Calculated properties

crystal, space group, case, experimental value, theory, remark, result
MgTe, F-43m, "+2.4% uniaxial strain along [110], other dimensions held", unstrained MgTe (F-43m): band gap 3.67 eV (2 K), HSE06 hybrid DFT, -, computed band gap 3.08 eV
N2Na2Si, C2/m, on the lattice of Na2CN2, -, DFT-LDA, -, mean electronic relative permittivity 4.911; long-wavelength refractive index (mean over directions) 2.216
Ti2Ni, I4/mmm, +2.4% biaxial strain in the (001) plane, -, EAM (force field), -, "energy relative to the unstrained cell 2.161 meV/atom; mean in-plane stress, positive in tension 1.005 GPa"
Al4Co5La2Pt, Cmmm, -, -, DFT (PBEsol), -, density 7.843 g/cm³; mean distance to the nearest neighbour 2.516 Å; lattice constant a 5.272 Å; lattice constant b 9.358 Å; lattice constant c 7.514 Å; mean distance from Pt to its 8 nearest neighbours 2.599 Å
NaP2RbZn2, P-3m1, -, -, GAM, -, volume 24.0 Å³ per atom
O4TeZn, P2/c, +3.6% biaxial strain in the (010) plane, -, MACE-MPA-0 (machine-learned potential), -, volume 12.2 Å³ per atom
ScNbC2, R-3m, -, -, PBEsol+DMFT, -, largest lasting moment of a d shell in the paramagnet 0.057 μB; largest instantaneous moment of a d shell 1.627 μB; mass enhancement of the quasiparticles 1.014
PbTiF6, Fm-3m, -, -, r2SCAN meta-GGA, doubtful: two programs disagree under PBEsol, static dielectric constant 12.3
Ta2WV, P4/mmm, -, -, PET-OMAD-S (machine-learned potential), without LO-TO splitting, highest zone-center phonon frequency 246 cm⁻¹
P2Te4TiZr3, Pm, -, -, rev-vdW-DF2, -, computed band gap 0.00 eV
YPO2S, P3m1, -, -, r2SCAN meta-GGA, -, computed smallest direct gap 2.671 eV
ScInAl2N4, C2/m, +0.8% biaxial strain in the (100) plane, -, DFT (PBEsol), -, "energy relative to the unstrained cell 1.976 meV/atom; mean in-plane stress, positive in tension 4.101 GPa"
trigonal Se, P3121, +1.5% uniaxial strain along [1-100], unstrained Se (P3121): band gap 1.8 eV (0 K), HSE06+D3, -, computed band gap 2.14 eV
AlCuPdZn, P4mm, -, -, DFT (PBEsol), -, resistivity at 300 K 6.9 μΩ cm
CuLiNaPS4, I-4, +1.6% biaxial strain in the (001) plane, -, DFT (PBEsol), -, computed smallest direct gap 1.848 eV
Pd5Sn, C2/m, +1.5% biaxial strain in the (010) plane, -, HSE12s, -, "density of states within about 0.2 eV of the Fermi level 0.355 states/eV per atom; energy relative to the unstrained cell 2.119 meV/atom; mean in-plane stress, positive in tension 1.459 GPa"
AgAl2CuS4, I-42m, -, -, LAK, doubtful: it includes the strain energy of another functional's geometry, formation energy -0.97 eV per atom
AlGaIn2S4, Cm, -, -, DFT-LDA, -, formation energy -0.77 eV per atom
Zn8S5Te3, P3m1, -, -, DFT (PBEsol), -, shear modulus (Hill average) 28.39 GPa; Young's modulus (Hill average) 74.16 GPa; elastic constant C11 103.2 GPa; elastic constant C12 45.29 GPa; elastic constant C13 38.02 GPa
InNiPdTi, F-43m, -, -, OFR2, -, density of states within about 0.2 eV of the Fermi level 0.841 states/eV per atom; mean Fermi velocity 3.135 10⁵ m/s
NbPRu, F-43m, -, -, r2SCAN meta-GGA, -, density 7.580 g/cm³; mean distance to the nearest neighbour 2.520 Å; lattice constant a 5.820 Å; mean distance from the P site to its 4 nearest neighbours 2.520 Å
AlInNi2Pd2Ti2, P-4m2, -, -, BEEF-vdW, -, density of states within about 0.2 eV of the Fermi level 0.850 states/eV per atom
BiFTe, R-3m, -, -, DSH, -, computed smallest direct gap 1.617 eV
SrScPt2Ga4, Amm2, -, -, PET-OMat-S (machine-learned potential), -, formation energy -0.73 eV per atom
GePt2SiTi2, R3m, -, -, SevenNet-0 (machine-learned potential), -, volume 17.5 Å³ per atom
Au2BaInSn, I-4m2, -, -, HSE06 hybrid DFT, -, computed band gap 0.00 eV
AgAuCo2Si4Sr2, C222, -, -, DFT (PBEsol), -, formation energy -0.38 eV per atom
Ge5N8Si, R-3m, -, -, DFT (PBEsol), -, static dielectric constant 14.9
CuAl2-type FeGe2, -, -1.6% uniaxial strain along [001], -, PBEsol+DMFT, -, largest lasting moment of a d shell in the paramagnet 0.930 μB; largest instantaneous moment of a d shell 1.893 μB; mass enhancement of the quasiparticles 2.653
Cs2SrCl4, I4/mmm, -, -, PBEsol+D3, -, lowest optical phonon at the zone centre (negative if imaginary) 35.70 cm⁻¹
TiPtRu2, P4/mmm, -, -, DFT (PBEsol), -, volume 14.0 Å³ per atom
AtBiS, P2_1/m, -, -, HSE03, -, volume 39.7 Å³ per atom